Calculations on Sn2Pt2S7Se (P3m1) (-1.5% biaxial strain in the (0001) plane) with PET-OMAD-S+D3(BJ) (machine-learned potential) (remark: doubtful: it relaxed to a cell whose proportions differ from the given one's by over 8%) yield an energy relative to the unstrained cell of 3.990 meV/atom and a mean in-plane stress, positive in tension of -2.307 GPa. Calculations on a 2D sheet of WMoSe3Te (+0.75% uniaxial strain along the shortest lattice vector) with PBEsol (remark: doubtful) yield an electron affinity of 4.0 eV. Calculations on sodium bromide (P63/mmc) (P-62m before relaxation) with PET-MAD-S 1.6 (machine-learned potential) yield a volume of 27 Å³/atom. Experiment gives NaBr (Fm-3m) a volume of 26.64 Å³/atom (diffraction). Calculations on MgZnPI (P3m1) ((0001)-plane biaxial strain: +1.6%, cell clamped out of plane) with PBEsol (remark: without LO-TO splitting) yield a highest zone-center phonon frequency of 366 cm-1.